Al5CuRh4 (P4/mmm) | r²SCAN | average DOS within approximately ±0.2 eV of the Fermi level: 0.226 states/eV per atom
dicopper antimonide (Fm-3m), same cell size and shape as Rh2Sb | BEEF-vdW | calculated band gap E_g: 0.00 eV [lab value: unstrained Cu2Sb (P4/nmm): band gap = 0 eV (a metal, no gap)]
As2MgNa2Zn (P-4m2) | PBEsol (remark: without LO-TO splitting) | top zone-centre optical mode: 305 cm^-1
BSeF (R3m) | rev-vdW-DF2 (remark: doubtful) | harmonic mean of the directional hole effective masses: 0.332 m_e
AgCuGeHgSe4 (I-4), +0.5% biaxial strain parallel to (100) | PET-MAD-S 1.6+D3(BJ) (machine-learned potential) (remark: without LO-TO splitting) | top zone-centre optical mode: 255 cm^-1
ordered PbSe0.2Te0.8 (C2/m), +3% (010) biaxial strain, out-of-plane dimension fixed | PBEsol | E(ε) − E(0): 18.23 meV per atom | mean in-plane normal stress in the tension-positive convention: 2.805 GPa
AcAlK2Se4 (P2/m) | PBEsol | harmonic mean of the directional hole effective masses: 0.347 m_e | G_VRH: 19.49 GPa | Young's modulus E in the Hill approximation: 49.75 GPa | polycrystalline Poisson's ratio ν (Hill average): 0.276 | aggregate compressional wave velocity V_P: 3.680 km s⁻¹
hexagonal diamond Si (P63/mmc) | CAM-B3LYP | volume: 20.1 A^3/atom [lab value: Si (Fd-3m): volume = 20.02 Å³/atom (298 K, diffraction)]
CaGeO3 perovskite (Pnma), -1.5% biaxial strain in the (100) plane | GW (G₀W₀@HSE06) | calculated band gap E_g: 5.26 eV
Pt6SbY (P4/mmm) | MACE-MPA-0 (machine-learned potential) | bulk modulus: 197 GPa
BiSSbSe2 (P3m1), same cell size and shape as InSbSSe2 | optPBE-vdW (remark: doubtful: the gap is so narrow that the bands may be crossed or inverted) | calculated band gap E_g: 0.13 eV
BCuLaN (P4/nmm) | PBEsol | E_form: -0.86 eV/atom
ordered Ba0.25Ca0.75Se (P4/mmm), under 4 GPa | PBEsol | static dielectric constant ε_0: 13.8
SrSn2S3 (P-3m1) | HSE06 (remark: doubtful: it includes the strain energy of another functional's geometry) | E_form: -0.95 eV/atom
ScNi4Al (Cmmm) | vdW-DF3-opt1 | average DOS within approximately ±0.4 eV of the Fermi level: 0.667 states/eV per atom
GeH6K2Si (Pm) | r²SCAN (remark: without LO-TO splitting) | top zone-centre optical mode: 1947 cm^-1
Ba2CuGe6Ni (Amm2), under 4 GPa | r²SCAN | lowest zone-center optical phonon frequency (negative if imaginary): 84.88 cm^-1
Co2ZnGe2 (P-3m1) | HSE06 | C33: 361.1 GPa | C44: 47.33 GPa | polycrystalline Poisson's ratio ν (Hill average): 0.319 | aggregate compressional wave velocity V_P: 5.494 km s⁻¹ | speed of sound (shear waves, polycrystal): 2.831 km s⁻¹ | θ_D from the mean sound velocity: 400.1 K
Co3PtNi2 (P3m1) | PBEsol+DMFT | largest paramagnetic-state d-shell local moment at long times: 1.308 μB | maximum equal-time d-shell moment: 1.786 μB | quasiparticle mass enhancement: 2.872
Be2Mg2STe3 (Pmm2) | r²SCAN | E_form: -0.82 eV/atom
Ga5N4Sb (I-4m2) | TASK (remark: doubtful) | average DOS within approximately ±0.2 eV of the Fermi level: 0.155 states/eV per atom
CMg2NTi4 (P-3m1) | PBEsol | average DOS within approximately ±0.2 eV of the Fermi level: 0.709 states/eV per atom | G_VRH: 61.76 GPa | Young's modulus E in the Hill approximation: 155.5 GPa | C11: 246.9 GPa | C12: 74.85 GPa | C13: 33.88 GPa
ordered In0.875Al0.125P (F-43m) | M06-HF | calculated E_g (direct): 6.013 eV
B2BaHfO6 (R-3c) | SevenNet-l3i5 (machine-learned potential) | lowest zone-center optical phonon frequency (negative if imaginary): 47.38 cm^-1
ScNbMoGa (P4mm), -0.5% biaxial strain in the (110) plane | HSE06 | lowest zone-center optical phonon frequency (negative if imaginary): 92.63 cm^-1
Cl (P21/c) | HSE06+D3(BJ) (remark: doubtful: it relaxed to a cell whose proportions differ from the given one's by over 8%) | calculated band gap E_g: 4.25 eV
RuSiTi (P-62m) | r²SCAN+rVV10 (remark: doubtful: it includes the strain energy of another functional's geometry) | E_form: -0.90 eV/atom
ordered Zr0.5Ti0.5Te2 (C2/m) | LDA | average DOS within approximately ±0.2 eV of the Fermi level: 0.384 states/eV per atom
MoNbSi (P-62m) | r²SCAN | mass density: 7.815 g/cm³ | mean nearest-neighbour (NN) spacing: 2.561 Å | a: 6.920 Å | lattice parameter c: 3.335 Å | ⟨d_NN⟩ (Nb site, 11-fold coordination): 2.830 Å
BrCl2K (R-3m) | PBEsol | electron effective mass m*: 1.01 m_e
ZrWS4 (P2/m) | HSE06+D3(BJ) | lowest zone-center optical phonon frequency (negative if imaginary): 96.00 cm^-1
AsHgI3Zn2 (Pm), +2.4% (010) biaxial strain, out-of-plane dimension fixed | HSE06 | lowest zone-center optical phonon frequency (negative if imaginary): 25.20 cm^-1